{"compound": "SnWS4", "space_group": "P2/m", "system": "same cell size and shape as SnWSe4", "method": "rev-vdW-DF2", "theoretical electronic band gap [eV]": 0.00}
{"compound": "TiO2", "space_group": "Pnma", "method": "HSE", "theoretical electronic band gap [eV]": 4.80, "lab value": "TiO2 (phase not stated): band gap 3.2 eV (pure)"}
{"compound": "CuCd", "space_group": "Pm-3m", "system": "+1.5% (001) biaxial strain", "method": "PET-OMat-S (machine-learned potential)", "remark": "without LO-TO splitting", "highest phonon wavenumber at q = 0 (without LO–TO splitting) [cm⁻¹]": 154}
{"compound": "SnPtS4", "system": "nanosheet, ε_biax = +1% in plane", "method": "PW91", "ionization energy [eV]": 6.25}
{"compound": "D022 TiAl3", "space_group": "I4/mmm", "method": "GGA-PBEsol", "density of states within about 0.2 eV of the Fermi energy [states/eV per atom]": 0.432, "mean Fermi velocity ⟨vF⟩ [10⁵ m/s]": 4.627}
{"compound": "NaSrIn3P4", "space_group": "P-43m", "method": "MACE-MPA-0 (machine-learned potential)", "Voigt–Reuss–Hill shear modulus [GPa]": 10.40, "polycrystalline Young's modulus (Hill) [GPa]": 29.06, "C11 [GPa]": 62.85, "C12 [GPa]": 38.95, "C44 [GPa]": 9.49, "ν (Hill average)": 0.397}
{"compound": "ScZnInO4", "space_group": "R3m", "method": "PBE0", "theoretical electronic band gap [eV]": 4.20}
{"compound": "LuGa2AlO6", "space_group": "Cm", "system": "+1.5% biaxial strain in the (001) plane", "method": "GGA-PBE", "elastic strain energy [meV per atom]": 4.419, "avg. in-plane stress (+ = tension) [GPa]": 4.158}
{"compound": "HgZnSeTe", "space_group": "P3m1", "system": "same cell size and shape as CdZnSeTe", "method": "SevenNet-l3i5 (machine-learned potential)", "frequency of the lowest Γ-point optical mode (negative values denote imaginary frequencies) [cm⁻¹]": 30.20}
{"compound": "WVSi2", "space_group": "Pmm2", "system": "+3.6% (010) biaxial strain", "method": "GGA-PBE", "volume per atom [Å3/atom]": 14.6}
{"compound": "ZnTe", "space_group": "P6_3mc", "system": "+0.75% [11-20] uniaxial strain", "method": "GGA-PBE", "volume per atom [Å3/atom]": 30.7, "lab value": "unstrained ZnTe (F-43m): volume 28.22 Å³/atom (diffraction)"}
{"compound": "AuBr", "space_group": "P4_2/ncm", "system": "-2.25% [100] uniaxial strain", "method": "r2SCAN+rVV10", "theoretical electronic band gap [eV]": 1.73}
{"compound": "SnPt3S2Se6", "system": "sheet, +1.6% uniaxial strain along a shortest lattice vector", "method": "RPBE", "theoretical electronic band gap [eV]": 1.10}
{"compound": "hcp Fe", "space_group": "P6_3/mmc", "method": "GGA-PBEsol", "frequency of the lowest Γ-point optical mode (negative values denote imaginary frequencies) [cm⁻¹]": 248.7}
{"compound": "elpasolite K2NaCrF6", "method": "LDA", "largest atomic spin magnetic moment [μB]": 2.367}
{"compound": "MnCoAs", "space_group": "P4/nmm", "method": "GGA-PBEsol", "remark": "doubtful", "density of states within about 0.2 eV of the Fermi energy [states/eV per atom]": 0.342, "electron spin polarization in an energy window around EF [%]": -22.85}
{"compound": "WReSe4", "system": "nanosheet", "method": "optB88-vdW", "frequency of the lowest Γ-point optical mode (negative values denote imaginary frequencies) [cm⁻¹]": 96.05}
{"compound": "GaAlAs2", "space_group": "P3m1", "method": "r²SCAN", "remark": "without LO-TO splitting", "highest phonon wavenumber at q = 0 (without LO–TO splitting) [cm⁻¹]": 360}
{"compound": "Ga3AlP3As", "space_group": "R3m", "method": "LAK", "theoretical electronic band gap [eV]": 1.93}
{"compound": "HfTiNi2Sn2", "space_group": "Pmn21", "method": "RPBE", "theoretical electronic band gap [eV]": 0.42}
{"compound": "InScN2", "space_group": "P3m1", "method": "GGA-PBEsol", "frequency of the lowest Γ-point optical mode (negative values denote imaginary frequencies) [cm⁻¹]": 121.6, "mean electronic dielectric constant ε∞": 6.921}
{"compound": "MnFeCo2Ni4", "space_group": "Pmm2", "method": "GGA-PBE", "maximum first-shell Fe–neighbour separation r_max [Å]": 2.516}
{"compound": "NaBaIn3P4", "space_group": "P-43m", "method": "GGA-PBE", "volume per atom [Å3/atom]": 29.9}
{"compound": "ScNiZn2", "space_group": "Fm-3m", "method": "GGA-PBEsol", "C44 [GPa]": 69.48, "ν (Hill average)": 0.390}
{"compound": "W3MoS6Se2", "space_group": "Imm2", "system": "+2% (010) biaxial strain", "method": "GFN1-xTB (tight binding)", "volume per atom [Å3/atom]": 18.2}
{"compound": "Mg4SSeTe2", "space_group": "Pm", "system": "at 1.5 gigapascals", "method": "PBE+D3+SOC", "theoretical electronic band gap [eV]": 2.00}
{"compound": "Ta2Se5", "space_group": "Cmmm", "method": "MS2", "remark": "doubtful: it includes the strain energy of another functional's geometry", "formation energy from the elements [eV per atom]": -0.33}
{"compound": "Sc2InGaO6", "space_group": "R3", "system": "+1% biaxial strain in the (0001) plane", "method": "PW91", "volume per atom [Å3/atom]": 11.9}
{"compound": "AlCu", "space_group": "Pm-3m", "system": "at 4 gigapascals", "method": "optB86b-vdW", "density of states within about 0.2 eV of the Fermi energy [states/eV per atom]": 0.316}
{"compound": "GaAlPN", "space_group": "Pmm2", "method": "PET-OMat-S (machine-learned potential)", "frequency of the lowest Γ-point optical mode (negative values denote imaginary frequencies) [cm⁻¹]": 150.5}
{"compound": "NbWAl6", "space_group": "P4/mmm", "method": "r²SCAN", "density of states within about 0.2 eV of the Fermi energy [states/eV per atom]": 0.367}
{"compound": "ReMoS2Se2", "space_group": "R3m", "method": "PBE+D3(BJ)", "volume per atom [Å3/atom]": 18.3}